Simulation summary

In the lab, unstrained Ti (P63/mmc) shows a plasma energy of 2.52 eV (Drude fit by eye to infrared optical constants).
Task: estimate the r2SCAN result for α-Ti in P63/mmc (+3.6% shear strain between [0001] and [11-20]).
Answer: mean density of states in a window of roughly ±0.2 eV centred on E_F 0.960 states/eV per atom, mean Fermi speed 3.018 10⁵ m/s, free-carrier plasma energy averaged over all directions 3.882 eV, orientation-averaged ρλ product 11.99 10⁻¹⁶ Ω m², strain energy per atom 3.809 meV per atom and shear stress τ 1.908 GPa

Task: estimate the r2SCAN result for intermetallic BeRu3Ti4 in Im-3m.
Answer: mean density of states in a window of roughly ±0.4 eV centred on E_F 0.300 states/eV per atom

Task: estimate the r2SCAN result for K2TeBr4I2 in I4/m (-1.5% biaxial strain in the (001) plane).
Answer: strain along the (001) plane normal 1.169 %

Q: What does PET-OMat-S (machine-learned potential) give for the sodium gold carbide NaAuC2 in P4/mmm?
A: The formation energy per atom is 0.17 eV/atom.

Task: estimate the TASK result for Cs2KRbAu4Se4 in Imm2 (-1% uniaxial strain parallel to [100]).
Answer: calculated minimum direct energy gap 3.320 eV

Q: What does rVV10 give for NbWSSe3 in P3m1?
A: The lowest zone-center optical phonon frequency (negative if imaginary) is 20.91 cm^-1.

Task: estimate the PBEsol result for CaBiS2Br in C2/m ((010)-plane biaxial strain: +2%).
Answer: average volume per atom 27.3 Å³/atom

Q: What does PBEsol give for intermetallic Sc4RuIr3 in I4/mmm?
A: The lowest zone-center optical phonon frequency (negative if imaginary) is 122.2 cm^-1, the 300 K lattice-scattering resistivity in the basal plane is 3.164 μΩ cm, the c-axis ρ_e-ph at 300 K is 3.037 μΩ cm, the electron-phonon coupling parameter is 0.080 and the electron MFP at 300 K is 48.86 nm.

Experiment gives unstrained SrSe (Fm-3m) a volume of 30.23 Å³/atom (diffraction).
Task: estimate the AM05 result for rock-salt SrSe in Fm-3m (-1.2% biaxial strain in the (001) plane).
Answer: average volume per atom 29.5 Å³/atom

Task: estimate the PBEsol result for dicobalt boride in C2/m (remark: without LO-TO splitting).
Answer: ω_max(Γ) 709 cm^-1

Task: estimate the MS2 result for intermetallic Sr4Zn in Pm-3m (remark: doubtful).
Answer: mean density of states in a window of roughly ±0.2 eV centred on E_F 1.599 states/eV per atom

Task: estimate the MS2 result for the strontium palladium telluride SrPdTe in F-43m (using the CaPdTe cell parameters).
Answer: calculated minimum direct energy gap 0.702 eV

Experimentally, CuInSe2 (chalcopyrite, I-42d) has a band gap of 1.04 eV.
Task: estimate the HSE06 result for CuAu-ordered copper indium diselenide.
Answer: calculated VBM–CBM gap 0.68 eV

Task: estimate the CHGNet 0.3.0 (machine-learned potential) result for intermetallic NiCu2 in P-3m1 (+2.25% uniaxial strain parallel to [11-20]).
Answer: strain energy per atom 2.034 meV per atom and uniaxial normal stress (compression negative) 2.257 GPa

Task: estimate the PBEsol result for intermetallic CoPdNi2In in P3m1.
Answer: K_0 152 GPa

Task: estimate the rSCAN result for intermetallic Ta2WRu in Fm-3m (remark: doubtful: the average over energy may be far from the value at the Fermi level itself, and can even change the other way).
Answer: mean density of states in a window of roughly ±0.2 eV centred on E_F 0.292 states/eV per atom

Task: estimate the PBEsol result for Zn2Si2As3P in C2 (remark: doubtful).
Answer: ε_s 14.0

Q: What does HSE06 give for MgPd2Sb in Immm?
A: The average volume per atom is 17.0 Å³/atom.

Task: estimate the HSE06 result for the gallium tin telluride Ga2SnTe in I-42d.
Answer: calculated VBM–CBM gap 0.55 eV

Experiment gives TiO2 (I41/amd) a bulk modulus of 190 GPa (anatase, 298 K, isothermal).
Q: What does r2SCAN give for anatase TiO2 in I41/amd?
A: The K_0 is 197 GPa.

Q: What does LDA give for tetragonal PbTiO3 in P4mm (+3.6% shear strain between [100] and [001])?
A: The strain energy per atom is 3.690 meV per atom and the shear stress τ is 2.955 GPa.

Q: What does PBEsol give for intermetallic SrMn2Sn2 in I4/mmm?
A: The total magnetic moment per atom is 0.00 Bohr magnetons per atom.

Task: estimate the SevenNet-0 (machine-learned potential) result for LuTaN2O in Ima2 (remark: without LO-TO splitting).
Answer: ω_max(Γ) 769 cm^-1

Q: What does DD-PBE0 give for Mg2TeS in Cm?
A: The calculated VBM–CBM gap is 3.56 eV.

Task: estimate the r²SCAN+D3(BJ)-ATM result for the copper tin germanide Cu10SnGe in C2/m.
Answer: average volume per atom 12.5 Å³/atom

Task: estimate the MACE-MPA-0 (machine-learned potential) result for the cobalt silver silicide Co2AgSi2 in P4/mbm.
Answer: formation energy per atom -0.27 eV/atom

Q: What does PET-OMat-S (machine-learned potential) give for intermetallic MgTaRh2 in P4/mmm?
A: The lowest zone-center optical phonon frequency (negative if imaginary) is 99.13 cm^-1.

Task: estimate the r2SCAN result for CaGeF6 in Fm-3m (at 4 gigapascals).
Answer: ε_s 4.2

Q: What does HSE06 give for SrCoO6Cl in P312?
A: The calculated minimum direct energy gap is 4.031 eV.

Task: estimate the PET-OMAD-S (machine-learned potential) result for intermetallic YRuIr in Imma ((001) biaxial strain, ε_∥ = +3%, ε_⊥ = 0).
Answer: lowest zone-center optical phonon frequency (negative if imaginary) -40.41 cm^-1

Task: estimate the PET-OMat-S (machine-learned potential) result for Ca2TiGeO6 in Fm-3m.
Answer: shear modulus (VRH average) 104.2 GPa, Young's modulus E in the Hill approximation 261.0 GPa, C11 310.9 GPa, C12 108.6 GPa, C44 106.2 GPa and Hill-averaged Poisson ratio 0.253

Task: estimate the PBEsol result for intermetallic SrAu2Al3 in P6/mmm.
Answer: average volume per atom 19.6 Å³/atom